Calculated properties

Within r2SCAN+D3(BJ), litharge (OPb) is found to have an electron effective mass of 0.33 m_0. Within PBE+D3(BJ), ordered LaCl1.5I1.5 (Amm2, orthorhombic) (remark: doubtful) is found to have an electron effective mass of 1.61 m_0. Within DFT (PBEsol), MoO9W2 (Cmmm, orthorhombic) ((001) biaxial strain, ε = -1.6%) (remark: doubtful: the gap is so narrow that the bands may be inverted) is found to have an electron effective mass of 0.22 m_0. Within LAK, Mg3HgSTe3 (Pmm2) (+1% uniaxial strain along [100]) is found to have an electron effective mass of 0.22 m_0. Within PBE+D3(BJ), CuAu-ordered In0.5Ga0.5P (P-4m2, tetragonal) is found to have an electron effective mass of 0.08 m_0. Experimentally, In0.5Ga0.5P (alloy, F-43m) has an electron mass of 0.092 m_e (film, optically detected cyclotron resonance). ordered Ge0.3Si0.7 (Imm2, orthorhombic) (biaxially strained by +3% in the (001) plane, cell otherwise fixed) was studied in DFT (PBE), where its electron effective mass equals 0.28 m_0. Within PW91, HfO6Sr2Zr (P4/mcc, tetragonal) is found to have an electron effective mass of 0.68 m_0. Within TASK, ordered In0.2Ga0.8P (Imm2, orthorhombic) (remark: doubtful) is found to have an electron effective mass of 0.23 m_0. ordered Sn0.5Si0.5O2 (Pmn2_1, orthorhombic) was studied in DFT (PBEsol), where its electron effective mass equals 0.29 m_0. Lu2CdS4 (Fd-3m) was studied in PBE+D3(BJ), where its electron effective mass equals 0.22 m_0. Within DFT (PBE), O2Sc2Se (I4/mmm, tetragonal) (at 10 GPa) is found to have an electron effective mass of 3.50 m_0. Within LAK, CdSn3O4 (P4mm) is found to have an electron effective mass of 0.91 m_0. Within revPBE, HfO7SnSr3 (I4mm, tetragonal) is found to have an electron effective mass of 0.47 m_0. Cd5ZnS5Se (P2) was studied in DFT (PBEsol), where its electron effective mass equals 0.11 m_0. Se7Sn3TeZn5 (Pm, monoclinic) was studied in rev-vdW-DF2, where its electron effective mass equals 0.38 m_0. Within DFT (PBE), AlF4Tl (I4/mcm, tetragonal) ((110) biaxial strain, ε = -0.75%) is found to have an electron effective mass of 0.53 m_0.